At the PBE level, AlGa$_{2}$InO$_{6}$ [Cm] shows an average volume per atom of 11.6 A^3/atom.
At the PBE level, BNiSi$_{2}$Ti$_{5}$ [Amm2] (-1% biaxial strain in the (001) plane) shows a D(E) averaged from about 0.2 eV below to about 0.2 eV above E$_{F}$ of 0.926 states/eV per atom.
According to r2SCAN+SOC, tin monoxide [Fm$\bar{3}$m] (remark: doubtful: so small a gap may close between the k-points) has a calculated bandgap energy of 0.10 eV. In experiments on SnO (P4/nmm), the band gap is 0.7 eV.
According to PBE, CHf$_{2}$N [C2] (+2.25% biaxial strain in the (001) plane, other dimensions held) has an average nearest-neighbor distance of 2.316 Å, a min. C–1NN distance of 2.308 Å and a longest C bond length in the first coordination shell of 2.341 Å.
According to LDA, N$_{7}$TiZr$_{6}$ [R$\bar{3}$m] has a D(E) averaged from about 0.4 eV below to about 0.4 eV above E$_{F}$ of 0.336 states/eV per atom.
According to PBE, Au$_{2}$FeMn [Pmmm] (remark: doubtful: it includes the strain energy of another functional's geometry) has a heat of formation of 0.12 eV atom⁻¹.
At the LDA level, PtSSe [P$\bar{1}$] (P-1 order with 62% unlike pairs) shows a calculated bandgap energy of 0.00 eV.
At the PET-OMat-S (machine-learned potential) level, CuRh [Cm] shows an aggregate shear-wave velocity V$_{S}$ of 2.472 km s⁻¹ and a Debye temperature Θ$_{D}$ from the average sound velocity of 350.2 K.
According to r2SCAN, TaNb3VN5 [Cm] has a min. Nb–1NN distance of 2.131 Å and a longest Nb bond length in the first coordination shell of 2.250 Å.
At the CHGNet 0.3.0+D3(BJ) (machine-learned potential) level, S$_{2}$Se$_{3}$Te$_{3}$Zn$_{8}$ [Pm] (-1.5% biaxial strain in the (001) plane) shows an average volume per atom of 23.4 A^3/atom.
At the HSE06 level, titanium dioxide-II (+0.8% uniaxial strain along [001]) shows a calculated bandgap energy of 4.08 eV. In the lab, TiO2 (Pbcn) shows an optical gap of 3.18 eV (nanostructure, roughly, taken as an indirect gap, at an unstated temperature, by EELS and diffuse reflectance, on a nanocrystalline powder).
At the WC level, AgLiSe [P4/mmm] (on the lattice of InLiSe) shows a D(E) averaged from about 0.2 eV below to about 0.2 eV above E$_{F}$ of 0.357 states/eV per atom and a ⟨v$_{F}$⟩ of 5.063 10⁵ m/s.
According to PET-OMat-S (machine-learned potential), Al$_{2}$GaN$_{2}$P [P2$_{1}$] (remark: without LO-TO splitting) has a highest-frequency Γ mode without LO–TO splitting of 648 cm⁻¹.
According to CHGNet 0.3.0 (machine-learned potential), hexagonal LaBr3 [P63/m] (-1.2% biaxial strain in the (0001) plane) has an average volume per atom of 32.0 A^3/atom. When unstrained LaBr3 (P63/m) is measured, the volume is 30.98 Å³/atom (diffraction).
At the PBE level, thortveitite (scandium disilicate) [C2/m] (+1% biaxial strain in the (001) plane) (remark: doubtful) shows a harmonic mean of the directional hole effective masses of 3.111 m_0.
At the PBE level, BaHgO$_{2}$ [R$\bar{3}$m] (+1.6% uniaxial strain along [1-100]) shows a lattice parameter along the a axis of 4.250 Å, a cell parameter along the c axis of 19.55 Å, a ρ of 6.088 g/cm^3, an average nearest-neighbor distance of 2.184 Å, a min. Hg–1NN distance of 1.998 Å and a longest Hg bond length in the first coordination shell of 1.998 Å. Experimentally, unstrained BaHgO2 (R-3m) has a = 4.099, c = 19.355 Å (powder, diffraction).